First-principles data

| Compound | Space group | Case | Method | Remark | Result | experiment |
|---|---|---|---|---|---|---|
| trigonal MgZn₃S₂Te₂ | P3m1 | neutral magnesium-site vacancy (V_Mg) (next to 1 S and 3 Te), 48-atom host supercell | GGA-PBEsol | doubtful | calculated max. energy gap near EF 0.210 eV | - |
| alpha-NbO₂ | I4₁/a | - | HSE12s | - | calculated max. energy gap near EF 1.571 eV; calculated HOMO-LUMO gap 1.571 eV | band gap 0.88 eV |
| rhombohedral Ba₂LaTaO₆ | R3̄ | - | HSE | - | calculated max. energy gap near EF 5.183 eV; calculated HOMO-LUMO gap 5.183 eV | - |
| rhombohedral Ca₂LaRuO₆ | R3̄ | cobalt incorporated on the ruthenium sublattice (Co_Ru), substituted fraction x = 1/4 | HSE | doubtful | calculated max. energy gap near EF 1.355 eV; total magnetization of the cell 11 μB | - |
| gamma-GaSe | - | lead incorporated on the gallium sublattice (Pb_Ga) (site 2 of 2), substituted fraction x = 1/14 | r²SCAN+rVV10+SOC | - | calculated max. energy gap near EF 0.578 eV; calculated HOMO-LUMO gap 0.000 eV | undoped GaSe (R3m): band gap 2.0 eV |
| FrRb2Ag3As2 | R-3m | neutral Rb vacancy, 32-atom cell | HSE | - | calculated max. energy gap near EF 1.781 eV; calculated HOMO-LUMO gap 0.000 eV | - |
| orthorhombic RhAsS | Pca2₁ | iridium incorporated on the rhodium sublattice (Ir_Rh), substituted fraction x = 1/8 | RS-DDH | - | calculated max. energy gap near EF 1.557 eV; calculated HOMO-LUMO gap 1.557 eV | undoped RhAsS (phase not stated): band gap 1.2 eV |
| alpha-GeTe | - | - | LDA+U | - | calculated max. energy gap near EF 0.462 eV; calculated HOMO-LUMO gap 0.462 eV | optical gap 0.8 eV (crystalline, approximate absorption edge, probably Burstein-shifted above the true gap) |
| monoclinic Tl₃ClBr₂ | C2/m | iodine incorporated on the chlorine sublattice (I_Cl), substituted fraction x = 1/5 | HISS | - | calculated max. energy gap near EF 3.099 eV; calculated HOMO-LUMO gap 3.099 eV | - |
| tetragonal CaAl₂S₄ | I422 | barium incorporated on the calcium sublattice (Ba_Ca), substituted fraction x = 1/4 | HSE | - | calculated max. energy gap near EF 4.612 eV; calculated HOMO-LUMO gap 4.612 eV | undoped CaAl2S4 (Fddd): band gap 4.63 eV (single crystal, 300 K, optical energy gap) |
| tetragonal GeS₂ | P4₂/nmc | vanadium incorporated on the germanium sublattice, substituted fraction x = 1/8 | r²SCAN+D3(BJ) | - | calculated max. energy gap near EF 0.816 eV; calculated HOMO-LUMO gap 0.816 eV | undoped GeS2 (phase not stated): band gap 3.4 eV |
| titanite-type CaGe₂O₅ | C2/c | niobium incorporated on the germanium sublattice (Nb_Ge) (6-fold site), substituted fraction x = 1/8 | r²SCAN | - | calculated max. energy gap near EF 3.185 eV; calculated HOMO-LUMO gap 0.363 eV | - |
| rhombohedral Na₂CaGeCl₆ | R3 | iodine incorporated on the chlorine sublattice (I_Cl) (site 1 of 2), substituted fraction x = 1/24 | DD-r²SCANH | - | calculated max. energy gap near EF 6.147 eV; calculated HOMO-LUMO gap 6.147 eV | - |
| HFeO2 | P1 | Zn substituting for Fe (site 2 of 2), 1 in 16 | HSE | doubtful: the run may have ended in a false, metastable or unconverged electronic or spin state | calculated max. energy gap near EF 1.362 eV; calculated HOMO-LUMO gap 1.362 eV; total magnetization of the cell 2 μB | - |
| rhombohedral Gd₆MoO₁₂ | R3̄ | - | revM06 | - | calculated max. energy gap near EF 5.240 eV; calculated HOMO-LUMO gap 5.240 eV; highest spin magnetic moment among all atomic sites 6.919 μB | - |
| Pb2SnSeTe2 | P1 | neutral Pb-on-Sn antisite (next to 1 Se and 5 Te), 24-atom cell | r²SCAN0+SOC | doubtful: the cells may differ in a second way, such as a distortion that only some of them made, so their differences needn't come from the stated change | calculated max. energy gap near EF 0.270 eV; calculated HOMO-LUMO gap 0.270 eV | - |
| wurtzite ZnTe | - | - | PBEsol0 | - | calculated max. energy gap near EF 2.832 eV; calculated HOMO-LUMO gap 2.832 eV | ZnTe (P63mc): band gap 2.3 eV (nanostructure, micro-photoluminescence of single nanowires at room temperature) |
| triclinic In₂Ga₂P₃Sb | P1 | neutral phosphorus-site vacancy (V_P) (next to 3 Ga and 1 In), 32-atom host supercell | HSE | - | calculated max. energy gap near EF 0.515 eV; calculated HOMO-LUMO gap 0.000 eV | - |
| cubic Be₃ZnTe₄ | P4̄3m | arsenic incorporated on the tellurium sublattice (As_Te), substituted fraction x = 1/32 | WC | - | calculated max. energy gap near EF 1.897 eV; calculated HOMO-LUMO gap 0.000 eV | - |
| rhombohedral CdZnSeTe | R3m | neutral zinc-on-tellurium antisite (Zn_Te), 28-atom host supercell | GW (G0W0@r²SCAN) | - | calculated max. energy gap near EF 0.803 eV; calculated HOMO-LUMO gap 0.803 eV | - |
| tetragonal CaSc₂O₄ | I4₁/amd | - | LAK | - | calculated max. energy gap near EF 4.467 eV; calculated HOMO-LUMO gap 4.467 eV | - |
| IrPTe | Pbca | Sn substituting for P, 1 in 8 | r²SCAN+rVV10 | - | calculated max. energy gap near EF 0.804 eV; calculated HOMO-LUMO gap 0.000 eV | - |
| tetragonal CuAl₃P₂Se₂ | P4̄m2 | - | HSE | - | calculated max. energy gap near EF 1.916 eV; calculated HOMO-LUMO gap 1.916 eV | - |
| orthorhombic CdZn₃S₃Se | Amm2 | neutral lithium in an interstitial position (Liᵢ), 32-atom host supercell | DFT-LDA | - | calculated max. energy gap near EF 1.053 eV; calculated HOMO-LUMO gap 0.000 eV | - |